First-principles data

GGA-PBEsol run on SnAu2F8, Hg dopant on an Au site in a sheet, 1-in-6 replacement finished: M_tot per cell = 1 μB, maximum local spin moment = 0.295 μB
HSE run on K2SbBr5 (space group C2) finished: calculated direct band gap = 2.221 eV, hole conductivity effective mass (directional harmonic mean) = 0.886 m₀
r²SCAN run on L10 CoPt (space group P4/mmm), Cd dopant on a Co site, 1-in-16 replacement finished: N(E) within ~0.4 eV of E_F = 0.782 states/eV per atom, spin polarization ratio near the Fermi energy = -63.27 %, M_tot per cell = 36.25 μB, maximum local spin moment = 2.170 μB
GGA-PBEsol run on Al6PAs4Sb (space group Pm) finished: calculated largest E_g near the Fermi energy = 0.757 eV, calculated occupied-unoccupied gap = 0.757 eV
vdW-DF run on Rb2BaO2 (space group C2/m) finished: calculated occupied-unoccupied gap = 0.032 eV
optPBE-vdW run on NiTa2O6 (space group P42/mnm), V substituting for Ni, 1 in 4 (remark: doubtful: it includes the strain energy of another functional's geometry) finished: substitution energy E_sub = -2.81 eV
HSE run on Sn2Si3Ge2C (space group Pm) finished: N(E) within ~0.4 eV of E_F = 0.061 states/eV per atom
r²SCAN run on ZnMoO4 (space group P2/c), Ag substituting for Zn, 1 in 4 finished: lattice parameter a = 4.738 Å, cell length b = 5.866 Å, c lattice constant = 4.882 Å, average distance from the impurity site to the 6 nearest atoms = 2.218 Å, per-atom volume change ΔV/V_0 = 3.749 %
HSE run on NbIrZn (space group P-62m), Ga dopant on a Zn site, 1-in-9 replacement finished: substitution energy E_sub = -0.92 eV
HSE run on Cu2TiTe3, I substituting for Te (next to 3 Cu and 2 Ti) in a sheet, 5.56% I finished: N(E) within ~0.4 eV of E_F = 0.272 states/eV per atom
LDA run on CdHgSSe (space group Cm) (remark: doubtful: it includes the strain energy of another functional's geometry) finished: Hg2SSe–Cd2SSe mixing energy (R3m endmembers as reference) = 1.087 meV per atom
r²SCAN run on NbNi3Se4 (space group P-43m), Pt dopant on a Ni site, 1-in-12 replacement finished: lattice parameter a = 5.539 Å, average distance from the impurity site to the 4 nearest atoms = 2.537 Å, per-atom volume change ΔV/V_0 = 1.139 %
GGA-PBEsol run on Fe3Pt2Ni (space group P4/mmm) finished: polycrystalline transverse sound velocity = 2.859 km s⁻¹, Debye temperature from elastic constants = 407.9 K
SevenNet-0 (machine-learned potential) run on MoCoNi2Si5 (space group I-4m2), neutral Mo-on-Co antisite, 45-atom cell, from the pure elements finished: formation enthalpy = 1.32 eV
HSE run on Y2MnNiO6 (space group C2/m), neutral Y vacancy, 40-atom cell finished: calculated largest E_g near the Fermi energy = 1.492 eV, calculated occupied-unoccupied gap = 0.000 eV, M_tot per cell = 17 μB, maximum local spin moment = 3.189 μB [experiment: Y2MnNiO6 (P21/c): optical gap 1.68 eV (assuming direct allowed transitions, at an unstated temperature, from a Tauc plot of absorption, on a polycrystal with some impurity phases)]
HSE06+D3(BJ) run on InGa7Se6S2 (space group P3m1), Pb dopant on an In site, 1-in-4 replacement (remark: doubtful) finished: calculated largest E_g near the Fermi energy = 0.542 eV, M_tot per cell = 0.500 μB, maximum local spin moment = 0.115 μB